Calculated properties

Calculations on ordered HgGe<sub>0.5</sub>Si<sub>0.5</sub>As<sub>2</sub> (I-4, #82) with PBEsol yield a bulk modulus B<sub>0</sub> of 64 GPa.

With r2SCAN+rVV10, harmonic, we obtain for Sc<sub>5</sub>SiTe<sub>4</sub> (I4/m, #87) a softest cell-doubling zone-boundary phonon in r2SCAN (imaginary frequencies given as negative) of 51 cm⁻¹, a highest Γ-point phonon frequency without LO-TO splitting (r2SCAN) of 380 cm⁻¹, a lowest Γ-point optical phonon frequency (r2SCAN, negative if imaginary) of 70 cm⁻¹, an avg. phonon freq. (DFT, r2SCAN) of 162 cm⁻¹, a vibrational zero-point energy at the r²SCAN level of 30.0 meV/atom and an ω<sub>upper</sub>/ω<sub>lower</sub> of the lowest phonon gap (r2SCAN, 1 if none) of 1.16.

Calculations on Ca4SiAs (I4mm) with r2SCAN+rVV10 (remark: the magnetic order is undecided) yield a magnetization M of 0.2 μ_B/atom.

Calculations on Ni<sub>2</sub>SbTe (P-6m2, #187) with Ziman's formula (on r2SCAN's electron-phonon coupling, with PBEsol's spin-orbit correction) yield a (1/ρ)(dρ/dT) of the phonon-limited resistivity at 300 K in r2SCAN with any SOC correction of 0.354 % per K.

With PBEsol, with HSE06's band energies, we obtain for Bi<sub>2</sub>OSe<sub>2</sub> (P4/nmm, #129) a μ(m*<sub>DOS</sub>/m<sub>0</sub>)^(3/2) for electrons of 310 cm²/Vs and a mobility of electrons along the unique axis c of a uniaxial crystal of 10 cm²/Vs.

With HSE06, we obtain for InGeSe3 (R-3) a magnetization M of 0.0 μ_B/atom.

Calculations on Y<sub>5</sub>Pd<sub>2</sub>Al<sub>3</sub> (Cmcm, #63) with r²SCAN yield an E<sub>f</sub> of -0.6 eV per atom.

With r2SCAN+rVV10, we obtain for a (321) slab of terbium bismuthide (TbBi) (Pm-3m, #221) a surface formation energy of 0.7 J/m^2.

With DD-r2SCANH with spin-orbit coupling, we obtain for ordered Mg<sub>0.25</sub>Zn<sub>0.75</sub>O (Cm, #8) a calculated E<sub>gap</sub> of 4.2 eV. In experiments on Mg0.25Zn0.75O (alloy, P63mc), the band gap is 3.83 eV (film, optical absorption).

With r2SCAN+rVV10, we obtain for ScPdGe (P-62m, #189) a theoretical density of 7.33 g/cc, a ΔE vs. competing phases of -61 meV/atom, a cohesive energy per atom of 5.23 eV per atom and a density of states at the Fermi level of 0.58 per eV per atom.

Calculations on AgIn<sub>3</sub>P<sub>2</sub>Te<sub>2</sub> (P-4m2, #115) (temperature: 300) with Boltzmann equation in PET-MAD, on a structure that the potential relaxed and DFT didn't yield a ratio of coherences' conductivity κ<sub>C</sub> to total lattice thermal conductivity at 300 K (Boltzmann equation, machine-learned force field) of 2.97 %, a MLIP-BTE ratio of four-phonon to total scattering for heat-conducting modes at T = 300 K of 23.1 %, a phonon MFP at 50% of cumulative κ<sub>L</sub> at 300 K from the Boltzmann transport equation with an MLIP of 21.3 nm, a lattice contribution to the a-axis thermal conductivity at 300 K (MLFF + BTE) of 2.81 W/(m K), a lattice contribution to the thermal conductivity along b at 300 K (Boltzmann transport, ML interatomic potential) of 2.81 W/(m K) and a c-axis phonon thermal conductivity κ<sub>ph</sub> at T = 300 K (Boltzmann transport equation, MLFF) of 1.40 W/(m K).

Calculations on ZrTaO<sub>4</sub> (P2<sub>1</sub>/c, #14) with r2SCAN+rVV10 yield a modulus of rigidity (G) of 79 GPa and a Young's modulus E of 213 GPa.

With Boltzmann equation in the hybrid HSE06, we obtain for wolframite nickel(II) tungstate (remark: without scattering by spins) a ratio of largest to smallest principal lattice thermal conductivity at 300 K from the phonon Boltzmann equation at the HSE06 level of 1.85, a lowest directional lattice thermal conductivity at 300 K from the Boltzmann transport equation with HSE06 of 5.68 W/(m K) and an orientation-averaged phonon thermal conductivity at 300 K calculated with the HSE06 hybrid functional of 7.8 W/(m K).

With isotropic Eliashberg theory in r2SCAN, we obtain for Y2Mo2C3 (C2/m) a superconducting critical temperature T<sub>c</sub> from the isotropic Eliashberg equations of 0.0 K.

With G0W0 from r2SCAN, we obtain for RuBe4 (Cmcm) a hot-electron lifetime at 2 eV (G0W0) of 6.4 fs, an electron IMFP at 2 eV (G0W0) of 4.1 nm, an electron IMFP at 5 eV (G0W0) of 1.2 nm, a G0W0 hole lifetime at 2 eV of 8.6 fs and an inelastic mean free path (IMFP) of 2 eV holes from G₀W₀ of 2.3 nm.

Calculations on Ti<sub>3</sub>Ga<sub>2</sub>Al<sub>3</sub> (Pmmm, #47) with r²SCAN yield a theoretical density of 4.86 g/cc, a ΔE vs. competing phases of 19 meV/atom, a cohesive energy per atom of 4.28 eV per atom and a density of states at the Fermi level of 0.45 per eV per atom.

Calculations on La<sub>4</sub>Ge<sub>2</sub>I<sub>3</sub> (P-3m1, #164) with r2SCAN with the coupling to phonons yield a linear specific heat coefficient at the r2SCAN level of 9.92 mJ/(mol K²).

With r2SCAN, with independent particles, we obtain for Ho3SiS2 (Immm) a k<sub>film</sub>(365 nm) of 1.57 and a film refractive index at 365 nm of 2.48.

Calculations on a (11-20) slab of Ni<sub>3</sub>Be<sub>2</sub>Si (P-3m1, #164) (nonmagnetic calculation) with PBEsol yield a surface formation energy of 2.1 J/m^2.

With r²SCAN, we obtain for orthorhombic barium plutonate an E<sub>f</sub> of -3.3 eV per atom. In the lab, it shows a formation enthalpy of -1661 kJ/mol (a second-law value, by Knudsen-cell mass spectrometry).

Calculations on ordered CuInTe<sub>0.5</sub>S<sub>1.5</sub> (C2, #5) with perturbation theory (r2SCAN) yield a high-frequency dielectric constant used as input to AMSET of 10.1.

Calculations on Nb<sub>3</sub>SBr<sub>4</sub>Cl<sub>3</sub> (P3m1, #156) with HSE06 yield a calculated minimum vertical gap between the valence and conduction bands of 1.71 eV.

Calculations on TiCo<sub>4</sub>Al<sub>3</sub> (R-3m, #166) with r²SCAN yield a volume of 12 Å3/atom.

Calculations on lithium aluminum telluride (LiAlTe<sub>2</sub>) (I-42d, #122) with r²SCAN yield a volume of 30 Å3/atom.